rhombohedral gallium vanadium molybdenum oxide (GaVMo2O6) (R-3) by r2SCAN+U -> volume per atom 10.9 Å3/atom
marcasite-type MnSb2 (Pnnm) by r2SCAN+rVV10 -> volume per atom 23.7 Å3/atom
Co2Zn3 (P4132) by r²SCAN -> volume per atom 12.4 Å3/atom
Mn<sub>2</sub>CrO<sub>6</sub> (P4<sub>2</sub>/mnm) by r2SCAN+rVV10 -> volume per atom 9.2 Å3/atom
NiAl<sub>3</sub>O<sub>6</sub> (P1) by r2SCAN+U -> volume per atom 8.7 Å3/atom
La3SiTe6 (P2/m) by r²SCAN -> volume per atom 40.1 Å3/atom
kuznetsovite (Hg<sub>3</sub>(AsO<sub>4</sub>)Cl) by r²SCAN -> volume per atom 16.8 Å3/atom [experiment: volume 16.34 Å³/atom (diffraction)]
LaWN<sub>3</sub> (C2/m) by r²SCAN -> volume per atom 20.7 Å3/atom
Cs<sub>2</sub>AgAsSe<sub>4</sub> (Fddd) by GGA-PBE -> volume per atom 38.1 Å3/atom
Cs<sub>2</sub>NaAlP<sub>2</sub> (Ibam) by r²SCAN -> volume per atom 29.3 Å3/atom
FeNbBr<sub>6</sub> (P-31m) by PBE+U -> volume per atom 37.5 Å3/atom
CaIr<sub>4</sub>Zn<sub>2</sub>Ge<sub>2</sub> (I4mm) by r²SCAN -> volume per atom 15.9 Å3/atom
MoSe2 (P63/mmc) by HSE06+D3 -> volume per atom 18.8 Å3/atom
BiSe (I-4) by r2SCAN+rVV10 -> volume per atom 32.9 Å3/atom [experiment: BiSe (Fm-3m): volume 26.87 Å³/atom (diffraction)]
ZrFeSi (Pnma) by GGA-PBE -> volume per atom 14.9 Å3/atom
NaAgF<sub>4</sub> (I4/mcm) by GGA-PBE -> volume per atom 14.4 Å3/atom [experiment: volume 13.50 Å³/atom (diffraction)]